Computed values

WSeTe in P6₃mc by optB88-vdW => formation enthalpy -0.26 eV atom⁻¹
MoP in P6₃/mmc, started as NiAs type by revTPSS (remark: doubtful: it includes the strain energy of another functional's geometry) => formation enthalpy -0.64 eV atom⁻¹
GeMo₃C₃Sn in P3m1 by PET-OMat-S (machine-learned potential) => formation enthalpy 0.55 eV atom⁻¹
TaNb in P4/nmm, P4/nmm order with 25% unlike pairs by DFT (PBE) => formation enthalpy 0.00 eV atom⁻¹
In2TaNbP4Br4, sheet by DFT (PBE) => formation enthalpy -0.39 eV atom⁻¹
ZrTaTi2Si4 in Pmmm by PET-MAD-S 1.6 (machine-learned potential) => formation enthalpy -0.43 eV atom⁻¹
SnPb₄C₃Ge₂ in P3m1 by DFT (PBEsol) => formation enthalpy 1.02 eV atom⁻¹
B3 MgO by DFT (PBEsol) => formation enthalpy -2.67 eV atom⁻¹ [observed: MgO (periclase, Fm-3m): formation enthalpy = -601.7 kJ/mol (298 K, coarse crystals)]
CrMnS₂ in P4/mmm by SevenNet-l3i5 (machine-learned potential) => formation enthalpy -0.48 eV atom⁻¹
Al2NP in P-3m1 by rVV10 => formation enthalpy -0.38 eV atom⁻¹
HfZrO₄ in Pc by LAK (remark: doubtful: it includes the strain energy of another functional's geometry) => formation enthalpy -3.89 eV atom⁻¹
ZnGeTe2 in P4/mmm by r2SCAN meta-GGA => formation enthalpy -0.12 eV atom⁻¹
Mg₁₄ZnIn in Amm2 by revTPSS (remark: doubtful: it includes the strain energy of another functional's geometry) => formation enthalpy -0.01 eV atom⁻¹
Pb₃Zr₂SnO₉ in Pm by DFT (PBE) (remark: doubtful: it includes the strain energy of another functional's geometry) => formation enthalpy -2.11 eV atom⁻¹
Pd₃Ru₂NiSi₃ in Pm by DFT-LDA (remark: doubtful: it includes the strain energy of another functional's geometry) => formation enthalpy -0.53 eV atom⁻¹
Si2N2O in Imm2 by r2SCAN meta-GGA => formation enthalpy -1.84 eV atom⁻¹ [observed: Si2N2O (Cmc21): formation enthalpy = -888 kJ/mol (powder, 298.15 K, Knudsen-cell mass spectrometry)]
Zr₃NbC₄ in R-3m by DFT (PBE) => formation enthalpy -0.86 eV atom⁻¹
Ti2Sn in P63/mmc by DFT (PBEsol) => formation enthalpy -0.40 eV atom⁻¹
AlB₄Sb₅ in R3m by PET-MAD-S 1.6 (machine-learned potential) => formation enthalpy 0.30 eV atom⁻¹
K3TaNb2O9 in Cmmm by DFT (PBEsol) => formation enthalpy -2.68 eV atom⁻¹
Al3As2Sb in P3m1 by r2SCAN meta-GGA (remark: doubtful: it includes the strain energy of another functional's geometry) => formation enthalpy -0.46 eV atom⁻¹
Zn₂SSe in Cm by SevenNet-0 (machine-learned potential) => formation enthalpy -0.75 eV atom⁻¹
osbornite (TiN) by r2SCAN meta-GGA => formation enthalpy -1.98 eV atom⁻¹ [observed: formation enthalpy = -338 kJ/mol, or -1.75 eV/atom (cubic, 298 K)]
Al₂PAs in R3m by DFT (PBE) => formation enthalpy -0.56 eV atom⁻¹